First-principles data

In the lab, the (110) surface of GaP (F-43m) shows an electron affinity of 3.74 eV ((110) face, photoemission ionisation energy less the band gap). According to GGA-PBEsol, cubic gallium phosphide(110) (thickness t = 13.5 Å) has an electron affinity χ of 4.45 eV.
According to GGA-PBEsol, rhombohedral antimony(0001) (thickness t = 3.7 Å) has an electron affinity χ of 4.23 eV.
According to HSE, alpha-quartz germanium dioxide(0001) (P3_121) (thickness t = 17.1 Å) has an electron affinity χ of 4.57 eV.
Experimentally, Sb2Se3 (Pnma) has an electron affinity of 4.15 eV. At the r2SCAN+D4 level, a sheet of rhombohedral antimony selenide (1L) shows an electron affinity χ of 4.80 eV.
At the PBE+D3(BJ) level, a sheet of Hf3 S5 Se3 Zr1 (Pm) (1L) shows an electron affinity χ of 5.21 eV.
At the HSE level, a sheet of Ga2 In6 S5 Se3 (remark: doubtful) shows an electron affinity χ of 3.92 eV.
According to GGA-PBEsol, the (11-20) surface of Mg3ZnO4 (R-3m) (6.0 Å film) has an electron affinity χ of 3.32 eV.
Measurements on Y2O3 (Ia-3) find an electron affinity of 1.84 eV. At the GGA-PBEsol level, the (0001) surface of Y2O3 (R-3c) (7.5 Å film) shows an electron affinity χ of 1.36 eV.
At the HSE level, barium tritelluride(100) (P-42_1m) (thickness t = 4.0 Å) shows an electron affinity χ of 3.47 eV.
At the GGA-PBEsol level, As1 Ga1 P1 Tl1(11-20) (R3m) (thickness t = 4.1 Å) shows an electron affinity χ of 4.02 eV.
According to rev-vdW-DF2, a sheet of PbHgSe2 (R3m) (2 layers) (remark: doubtful) has an electron affinity χ of 5.88 eV.
At the r²SCAN level, Mg1 Te3(100) (P-42_1m) (thickness t = 15.5 Å) (remark: doubtful: the cells may differ in a second way, such as a distortion that only some of them made, so their differences needn't come from the stated change) shows an electron affinity χ of 5.17 eV.
At the GGA-PBE level, Ca1 O6 Sr1 Ti2(100) (I-42m) (thickness t = 5.4 Å) shows an electron affinity χ of 2.39 eV.
At the PBE0@PBE level, the (11-20) surface of MgSiN2 (P3m1) (9.3 Å film) shows an electron affinity χ of 2.30 eV.
According to r²SCAN, Cd1 Se2 Zn1(11-20) (P3m1) (thickness t = 12.4 Å) has an electron affinity χ of 4.05 eV.
According to GGA-PBEsol, the (11-20) surface of In3P2Sb (P3m1) (6.5 Å film) has an electron affinity χ of 4.59 eV.